compound & symmetry & system & theory & remark & EA [eV] & experiment \\
\hline
In3PAsSb & Imm2 & (010) surface, 8.7 Å film & HSE03 & - & 3.79 & - \\
hafnium zirconate & P2_1 & (001) surface, 10.5 Å thick film & PW91 & - & 1.60 & - \\
zinc-blende HgSe & F-43m & (110) surface, 8.8 Å film & HSE & - & 4.49 & - \\
2H-molybdenum(IV) telluride & P6_3/mmc & 2D slab, 3 layers thick & r²SCAN & - & 3.95 & MoTe2 (P63/mmc): electron affinity = 4.14 eV (film, 5.6 nm, UPS valence edge combined with the Tauc gap) \\
anatase (titanium(IV) oxide) & - & (110) surface, 12.0 Å thick film & GGA-PBE & - & 4.56 & TiO2 (anatase, I41/amd): electron affinity = 3.9 eV \\
Na3HF2 & C2/m & (100) surface, 10.0 Å thick film & GGA-PBE & - & 0.96 & - \\
diantimony tritelluride & R-3m & 2D slab, 1-layer-thick film & PBE+D4 & - & 4.15 & - \\
tin(IV) oxide & P3_121 & (10-10) surface, 7.6 Å thick film & GGA-PBEsol & - & 5.59 & SnO2 (rutile, P42/mnm): electron affinity = 4.5 eV (approximate, from conduction band minimum versus vacuum) \\
Al2PSb & P3m1 & (11-20) surface, 6.1 Å thick film & HSE06@PBE & - & 4.28 & - \\
zinc-blende indium monoantimonide & F-43m & (110) surface, 9.2 Å thick film & GGA-PBE & - & 3.70 & electron affinity = 4.59 eV (single crystal, (110) face, photoelectric threshold minus gap) \\
boron nitride & - & 2D slab & GGA-PBE & - & 1.14 & - \\
Bi3SbTeSe5 & - & 2D slab & DFT-LDA & - & 5.07 & - \\
Ca2SrF6 & - & (110)-oriented film, approximately 10 Å thick, {111} in cubic notation, with hydrogen replacing the outermost fluorine & GGA-PBE & - & 1.30 & - \\
ZrPI & - & 2D slab & r²SCAN & doubtful & 4.81 & - \\
orthorhombic perovskite magnesium metagermanate & - & (001) surface, 5.0 Å thick film & LAK & - & 3.62 & - \\
Sn4GeS3Te2 & R3m & (010) surface, 8.3 Å thick film & DFT-LDA & - & 4.06 & - \\